Computed values

tetragonal Nb5WCo4 (P4/mmm), in the Nb5WMo4 lattice / r2SCAN / magnetic moment per atom 0.7 μB/atom
tetragonal Ni2PdAl (P4/mmm), in the PdPt2Al lattice / r2SCAN / magnetic moment per atom 0.2 μB/atom
Sr3TiFe2O9 (P4/mmm), -0.8% uniaxial strain along [110] / HSE06 / magnetic moment per atom 0.5 μB/atom
cubic MnHg3Se4 (P-43m), +1% equibiaxial strain in (111) / AM05+SOC / magnetic moment per atom 0.6 μB/atom
cubic MnCu2Ga (F-43m) / WC / magnetic moment per atom 0.8 μB/atom
rhombohedral CuIn2PtO6 (R3) / PBEsol / magnetic moment per atom 0.1 μB/atom
Zr2Fe3Ni (R-3m) / BEEF-vdW (remark: not the ground state) / magnetic moment per atom 0.7 μB/atom
monoclinic barium manganese tungstate (C2/m), in the Sr2MnWO6 lattice / HSE06 / magnetic moment per atom 0.5 μB/atom
tetragonal SrMnBi2 (I-4m2), pressure: 3 GPa / N12 / magnetic moment per atom 0.0 μB/atom
monoclinic Nb2CoSb (P2_1/m) / HSE06 / magnetic moment per atom 0.5 μB/atom
trigonal BaIrSiO6 (P312), strained +6.75% in shear between [0001] and [11-20] / v2-sregTM / magnetic moment per atom 0.3 μB/atom
monoclinic In2Ga2ZnCuO8 (Pm) / HSE06 / magnetic moment per atom 0.1 μB/atom
CoPt3 (Pm-3m), -1% biaxial strain in the (110) plane / r2SCAN (remark: doubtful: the cells may be in different spin or electronic states, so their differences needn't come from the stated change) / magnetic moment per atom 0.8 μB/atom; vs observed: unstrained Co0.25Pt0.75 (Pm-3m): saturation moment per atom = 0.7 μB
ZrV2SeS5 (Cm) / HSE06 / magnetic moment per atom 0.2 μB/atom
tetragonal Mn4CoAl5 (P4/mmm) / PBEsol / magnetic moment per atom 0.9 μB/atom
tetragonal MnFe2MgN (P4/mmm), +2% equibiaxial strain in (001) / LDA+SOC / magnetic moment per atom 0.8 μB/atom
C15 EuRh2, ε_biax = -3.6% in the (001) plane, all other strains zero / HSE06 / magnetic moment per atom 2.1 μB/atom
monoclinic Cs2PuO2Br4 (C2/m) / PBEsol / magnetic moment per atom 0.2 μB/atom
tetragonal Hf2Pt2Co2ZnGa (P-4m2), uniaxial [110] strain of +2.25% / r2SCAN / magnetic moment per atom 0.4 μB/atom
MgMn3SeSTe2 (Cm) / PBEsol / magnetic moment per atom 1.9 μB/atom
triclinic Ag2AlFeCl6I2 (P1), alternating spin-up and spin-down (010) planes / PBEsol / magnetic moment per atom 0.0 μB/atom
tetragonal MoMn3Pd12 (P4/mmm) / v2-sregTM / magnetic moment per atom 0.9 μB/atom
FeNb2Ga2 (P4/mbm) / PBEsol / magnetic moment per atom 0.4 μB/atom
cubic Sr2TiRuO6 (Fm-3m) / PBEsol / magnetic moment per atom 0.2 μB/atom